Computed values

With r2SCAN, we obtain for BaAcScHfO6 (space group P1) a net spin moment of 0.00 Bohr magnetons per atom.
With r2SCAN+U, we obtain for YTiF6 (space group Immm) a ρ of 2.91 g/cm^3 and a ΔE vs. competing phases of 56 meV per atom.
Calculations on Mn3Co2Rh4Ge3 (space group P-3m1) with r2SCAN yield a net spin moment of 1.26 Bohr magnetons per atom.
Calculations on monoclinic La2CuSnO6 (space group P21/c) with r2SCAN+rVV10 yield a ρ of 7.12 g/cm^3, a ΔE vs. competing phases of 15 meV per atom and a cohesive energy (E_coh) of 5.99 eV/atom.
With r2SCAN, we obtain for hexagonal Nb3Mo4N5 (space group P-6m2) a bulk modulus of 325 GPa.
With PBE, we obtain for titanite-type CaAlTaO5 a theoretical minimum direct band gap of 4.04 eV.
Calculations on tetragonal Fe4H (space group I-42m) (double counting: fixed, kelvin: 600) with PBEsol+DMFT at 600 K with a fixed double counting, paramagnetic yield an E_g (DMFT, paramagnetic) of 0.0 eV, a largest long-time local moment (z component, paramagnetic DMFT) of 1.8 μ_B and a highest DMFT-calculated instantaneous local moment along the quantization axis of 2.37 μ_B.
Calculations on monoclinic CoFe3O6 (space group Pc) with r2SCAN+U yield a ρ of 5.48 g/cm^3 and a ΔE vs. competing phases of 42 meV per atom.
Calculations on monoclinic Ca2La2InI5 (space group C2/m) with optB86b-vdW yield a formation enthalpy of -1.25 eV/atom.
Calculations on RbCaH3 (space group Pm-3m) with r2SCAN yield a formation enthalpy of -0.50 eV/atom.
Calculations on rhombohedral Si9Sb (space group R3m) with HSE06 yield a theoretical minimum direct band gap of 1.82 eV.
Calculations on tetragonal ThCo2Ge2 (space group I4/mmm) with r2SCAN yield a maximum local moment m_max of 0.99 μ_B, a μ_0M_s of 0.25 T, a spin polarization ratio at the Fermi energy (absolute value) of 7 % and an E(lowest non-FM order) − E(FM) of 7.9 meV per magnetic atom.
With r2SCAN+U, we obtain for monoclinic Cs3Na2Ni2F12 (space group Cm) (remark: the magnetic order is undecided) a maximum local moment m_max of 0.92 μ_B, a μ_0M_s of 0.04 T and an E(lowest non-FM order) − E(FM) of 0.0 meV per magnetic atom.
With r2SCAN+D4, we obtain for AuAsTe (space group Pca21) a formation enthalpy of -0.03 eV/atom.
Calculations on brannerite cadmium metavanadate with r2SCAN yield a ρ of 4.80 g/cm^3, a ΔE vs. competing phases of -15 meV per atom and a cohesive energy (E_coh) of 5.35 eV/atom. As measured, CdV2O6 (C2/m) has a density of 4280 kg/m³.
With HSE06, we obtain for 3R-molybdenum ditelluride (space group R3m) a theoretical minimum direct band gap of 1.48 eV. Measurements on MoTe2 (P63/mmc) find a smallest direct gap of 1.03 eV (room-temperature photoluminescence).